- tin magnesium titanium telluride SnMgTiTe4, neutral Sn_Mg defect in a sheet, 28-atom cell: r2SCAN meta-GGA (remark: doubtful) work function 5.07 eV
- PbSi2Ge3(100) (No. 119), 4.1 Å film: DFT-LDA work function 4.40 eV
- CoAuPb4 (I422), (100) surface, 10.3 Å film: GGA-PBEsol work function 3.84 eV
- cobalt nickel silicide CoNi2Si6 (No. 139), (100) surface plane, 7.6 Å film: GGA-PBEsol work function 4.96 eV
- Ru-Ni-Al compound RuNiAl2 (No. 123), (110) surface plane, 10.5 Å film: r2SCAN meta-GGA work function 4.86 eV
- orthorhombic SrCuO2(001), 6.0 Å film: DFT-LDA work function 3.54 eV
- Co-Fe compound CoFe (No. 166), (11-20) surface plane, 5.1 Å film: DFT-LDA work function 3.76 eV
- TiO2 (titania), slab cut parallel to the (110) plane, about 10 Å thick, with S for the outermost O: GGA-PBEsol work function 5.86 eV
- titanium vanadium nitride Ti2VN3 (No. 139), (110) surface plane, 8.3 Å film: r²SCAN+rVV10 work function 3.06 eV
- Fe2TeSe (R-3m), (11-20) surface, 5.5 Å film: RPBE (remark: doubtful) work function 3.99 eV
- Ir-Cu-Al compound IrCu5Al4 (No. 12), (010) surface plane, 8.0 Å film: GGA-PBEsol work function 4.77 eV
- lutetium barium copper oxide LuBa2Cu3O6 (No. 123), (101) surface plane, 10.9 Å film: r²SCAN+D4 (remark: doubtful) work function 3.41 eV
- GeGa2Te4, 2D sheet: GGA-PBE (remark: doubtful) work function 4.06 eV
- tungsten iron boride W2FeB2 (No. 71), (100) surface plane, 6.3 Å film: GGA-PBE (remark: doubtful) work function 4.67 eV
- yttrium nickel silicide YNi2Si2 (No. 139), (100) surface plane, 7.9 Å film: GGA-PBE work function 4.17 eV
- body-centered cubic niobium metal(110), 7.0 Å film: r2SCAN meta-GGA work function 4.66 eV [observed: work function 4.63 eV ((110) face)]
- Mo (Im-3m), (001) surface, 6.3 Å film: GGA-PBE work function 3.85 eV [observed: work function 4.53 eV (bcc, single crystal, (001) face)]
- NiAs-type MoN (P63/mmc), (10-10) surface, 5.0 Å film: DFT-LDA work function 5.28 eV [observed: MoN (phase not stated): work function 5.33 eV (capacitor top electrode material)]
- SiO2, (001) film, about 8 Å thick, with Sn for the outermost Si: GGA-PBE work function 4.63 eV
- MoC, (11-20) film, about 7 Å thick: DFT-LDA work function 4.56 eV
- AuIn2Sn2 (C2/m), (001) surface, 19.1 Å film: GGA-PBEsol work function 4.04 eV
- PdTe2, (10-10) film, about 11 Å thick, with S for the outermost Te: WC work function 5.27 eV
- Au-Ag compound AuAg3, slab cut parallel to the (0001) plane, about 7 Å thick, with In for the outermost Ag: GGA-PBEsol work function 4.09 eV
- hafnium zirconium titanium nitride HfZrTiN3 (No. 44), (010) surface plane, 6.7 Å film: r²SCAN+SOC work function 2.30 eV
- hcp zinc metal(0001), 4.9 Å film: MS2 work function 4.46 eV [observed: work function 4.4 eV (single crystal, (0001) face, photoemission)]
- ordered Ta0.5Nb0.5Al3(010) (No. 12), 3.8 Å film: r2SCAN meta-GGA work function 4.29 eV
- Ba-Zn-Sn compound BaZn2Sn2 (No. 129), (100) surface plane, 9.5 Å film: GGA-PBEsol work function 3.61 eV
- FeAl (iron monoaluminide), slab cut parallel to the (110) plane, about 8 Å thick, with Rh for the outermost Al: RPBE work function 4.14 eV
- C (carbon) (No. 166), 2D sheet, 1 layer: rev-vdW-DF2 (remark: doubtful) work function 4.40 eV [observed: C (graphene monolayer, P63/mmc): work function 4.4 eV (monolayer, UPS)]
- CuAl4 (I4/m), (001) surface, 7.9 Å film: GGA-PBE work function 4.26 eV
- SnSb (tin antimonide) (No. 119), (100) surface plane, 15.1 Å film: GGA-PBE work function 4.22 eV
- delta-TiH2 (Fm-3m), (110) surface, 14.1 Å film: GGA-PBE work function 3.17 eV